Simulation summary

orthorhombic CoLaO$_{3}$(001) surface (Pnma), 8.1 Å thick layer by r2SCAN -> total magnetic moment per atom 0.5 μB per atom
tetragonal MnCs$_{3}$I$_{5}$ (I4/mcm), neutral missing iodine atom (next to 6 Cs), supercell size: 36 atoms, reference: pure elements by MACE-MPA-0 (machine-learned potential) -> defect formation energy 1.7 eV
BiAs3Se6 (P21/m), (100) surface, 21.9 Å film by EV93 -> calculated electronic band gap 0.5 eV
epsilon-Fe$_{3}$Ge, cobalt dopant on a germanium site, 1 out of 6 by BEEF-vdW -> near-Fermi-level density of states (DOS, window half-width ≈ 0.4 eV) 0.994 states/eV per atom, spin polarization near the Fermi level -15.32 %, total spin moment m$_{s}$ of the cell 38.76 Bohr magnetons, largest single-site spin moment (m$_{max}$) 2.125 Bohr magnetons
K2TeBr4I2 (C2/m), (001) surface, 19.3 Å film by HSE06 -> CBM depth below vacuum 3.7 eV
cubic RhMn$_{4}$Ta (F$\bar{4}$3m), titanium dopant on a manganese site, 1 out of 16 by PBEsol (remark: doubtful: the average over energy may be far from the value at the Fermi level itself, and can even change the other way) -> near-Fermi-level density of states (DOS, window half-width ≈ 0.4 eV) 1.238 states/eV per atom
tetragonal In$_{3}$PdSc$_{4}$(110) surface (P4/mmm), 9.3 Å thick layer by HSE06 -> calculated electronic band gap 0.0 eV
PdBaS$_{2}$, (110) film, thickness ~11 Å, Ca replacing the outermost Ba atoms by HSE06 -> ionization potential (IP) 5.1 eV
rhombohedral PtSe$_{2}$ (R$\bar{3}$m), sheet, 2L by v2-sregTM -> calculated electronic band gap 0.9 eV; vs experimental value: PtSe2 (P-3m1): band gap 0.2 eV (film, 4 layers, 77 K, scanning tunnelling spectroscopy)
tetragonal InNb$_{5}$ (P4/mmm) by r2SCAN+D3(BJ)-ATM -> near-Fermi-level density of states (DOS, window half-width ≈ 0.4 eV) 0.796 states/eV per atom
monoclinic Sn$_{2}$CuSb$_{3}$ (Cc) by r2SCAN -> near-Fermi-level density of states (DOS, window half-width ≈ 0.4 eV) 0.119 states/eV per atom
rhombohedral Bi$_{3}$In$_{4}$ (R$\bar{3}$), neutral missing indium atom (site 2 of 3), supercell of 28 atoms by r2SCAN+SOC -> near-Fermi-level density of states (DOS, window half-width ≈ 0.4 eV) 0.402 states/eV per atom
tetragonal Ga$_{2}$Ca$_{3}$O$_{6}$(101) surface (I4/mmm), 11.1 Å thick layer by PET-OMAD-S (machine-learned potential) -> surface energy 0.8 J/m2
monoclinic NiPt$_{5}$GeSi$_{2}$ (C2) by r2SCAN -> near-Fermi-level density of states (DOS, window half-width ≈ 0.4 eV) 0.316 states/eV per atom
monoclinic Sn$_{2}$SiGe$_{2}$(010) surface (C2/m), 7.6 Å thick layer by r2SCAN+rVV10 (remark: doubtful: it includes the strain energy of another functional's geometry) -> surface energy 0.7 J/m2
rhombohedral TeO$_{3}$ (R$\bar{3}$c), yttrium dopant on a tellurium site, 1 out of 8 by mBJ -> total spin moment m$_{s}$ of the cell 3 Bohr magnetons, largest single-site spin moment (m$_{max}$) 0.410 Bohr magnetons
triclinic AuRbI$_{4}$O$_{12}$ (P1), neutral missing oxygen atom (site 3 of 6), supercell size: 36 atoms, reference: pure elements by HSE06 -> defect formation energy 1.4 eV
Mn2Co3Al (Cmmm), (010) surface, 11.9 Å film by HISS -> calculated electronic band gap 0.0 eV
SrRuIrSi2 (I-4m2), (100) surface, 12.5 Å film by HSE06 (remark: doubtful: it includes the strain energy of another functional's geometry) -> surface energy 1.9 J/m2
monoclinic TiCl$_{2}$ (Cm) by rev-vdW-DF2 (remark: doubtful: it relaxed to a cell whose proportions differ from the given one's by over 8%) -> hole eff. mass (directional harmonic avg.) 0.936 mₑ
MgZrSb, (100) film, about 11 Å thick (on the ordered crystal's own axes), with Cd for the outermost Mg by r2SCAN -> work function 4.1 eV
ReO3-type TiF$_{3}$, zirconium dopant on a titanium site, 1 out of 8 by r2SCAN -> a-axis length 3.961 angstrom, ⟨d⟩ from the doped site to its 6 NNs 1.987 angstrom, relative change in volume per atom 3.919 %
Bi$_{2}$ZnF$_{12}$, neutral missing fluorine atom (site 3 of 6) in a sheet, supercell size: 30 atoms, reference: pure elements by r2SCAN (remark: doubtful: it includes the strain energy of another functional's geometry) -> defect formation energy 2.1 eV
half-Heusler CoNbGe(110) surface, 14.0 Å thick layer by PBEsol -> CBM depth below vacuum 4.3 eV